Simulation summary

TmPtGa (Pnma) | r2SCAN meta-GGA | volume 18.7 Å³ per atom
Mg3ZnFe4P16O48 (P2, No. 3) | r2SCAN+U | density 3.13 g/cm³ | energy above competing phases 0 meV/atom
Hf3Ir4Al8 (Fm-3m, No. 225) | HSE06 hybrid DFT | computed band gap 0.00 eV
Li2ZnSnSe4 (Pc, No. 7) | r2SCAN+rVV10 | volume 24.4 Å³ per atom [measured: volume 24.45 Å³/atom (296 K, diffraction)]
Pt5Cd (P4/mmm, No. 123) | r2SCAN meta-GGA | volume 15.8 Å³ per atom
Mg2Ge3O8 (C2/m) | HSE06 hybrid DFT | computed band gap 5.32 eV
BaPbP (P4/nmm) | r2SCAN meta-GGA | shear modulus 18 GPa | Young's modulus 47 GPa
Mg2VN3 (Cmc2_1, No. 36), Vac_N^× center | r2SCAN meta-GGA | change of the net moment by a vacancy 1 μB
Mn4FeSn3 (P-31m, No. 162) | r2SCAN meta-GGA | computed band gap 0.00 eV
La15ScGa16O48 (R32, No. 155) | HSE06 hybrid DFT | computed band gap 5.47 eV
KCeGeSe4 (P2_1, No. 4) | r2SCAN meta-GGA | energy of formation -1.35 eV per atom
Ca4ZnO5 (R-3m, No. 166) | HSEsol | net moment 0.00 μB per atom
scheelite-type ZrGeO4 | HSE06 hybrid DFT | computed least direct gap 5.90 eV
Fe2Co13 (C2/m, No. 12), (310) face | r2SCAN meta-GGA | work function 4.63 eV
orthorhombic FeSi2 | r2SCAN meta-GGA | elongation of the equilibrium shape 1.027 | flatness of the equilibrium shape 1.04 | share of the equilibrium shape on its main form of face 35 % | mean surface energy of the equilibrium shape 2.05 J/m² | formation energy of a 5 nm particle -0.079 eV per atom | sphericity of the equilibrium shape 0.91
In2BiSb (I-42d), (101) surface | r2SCAN+rVV10 | surface energy 0.58 J/m²